Calculations on Hg2 Se1 Te1 [No. 24] with GGA-PBEsol yield an atomic volume of 31.7 Å³ per atom.

With PET-OMat-S (machine-learned potential), we obtain for InBP2 [P3m1] an atomic volume of 18.1 Å³ per atom.

With OFR2, we obtain for Cu1 V7 [No. 139] an atomic volume of 12.9 Å³ per atom.

With GGA-PBEsol, we obtain for Ca4H6BrCl [C2/m] (+1.5% uniaxial strain along [010]) an atomic volume of 14.1 Å³ per atom.

Calculations on S3 Se2 Te1 Ti3 [No. 156] with rev-vdW-DF2 yield an atomic volume of 21.3 Å³ per atom.

With MACE-MPA-0 (machine-learned potential), we obtain for Co8 Mn4 Pb3 Sn1 [No. 221] (-0.8% uniaxial strain along [001]) an atomic volume of 14.2 Å³ per atom.

With r2SCAN+D3(BJ), we obtain for Cu5 Ti1 [No. 216] (+1.5% uniaxial strain along [110]) an atomic volume of 12.3 Å³ per atom.

Calculations on elemental phosphorus (P) [No. 166] with LDA yield an atomic volume of 17.0 Å³ per atom. Experiment gives P (Cmce) a volume of 19.03 Å³/atom (293 K, diffraction).

Calculations on As4 Ga1 In3 [No. 166] with GGA-PBEsol yield an atomic volume of 21.6 Å³ per atom.

Calculations on Al1 Nb1 O6 Pb2 [No. 225] (+2.4% uniaxial strain along [110]) with SevenNet-0+D3(BJ) (machine-learned potential) yield an atomic volume of 12.4 Å³ per atom.

With r²SCAN, we obtain for Co1 F4 Rb2 [No. 139] (+2% uniaxial strain along [110]) an atomic volume of 16.8 Å³ per atom.

With GGA-PBEsol, we obtain for Zn4CdS3Se2 [R3m] an atomic volume of 17.6 Å³ per atom.

With r²SCAN, we obtain for SbGa3N2P2 [P3m1] an atomic volume of 16.6 Å³ per atom.

Calculations on Sr2MgCd3Sb2Bi2 [Cm] with GGA-PBEsol yield an atomic volume of 30.5 Å³ per atom.

With GGA-PBEsol, we obtain for Ir1 Mo12 Pt3 [No. 202] an atomic volume of 15.2 Å³ per atom.

With GGA-PBEsol, we obtain for L12 trinickel aluminide (-2% biaxial strain in the (001) plane) an atomic volume of 10.7 Å³ per atom.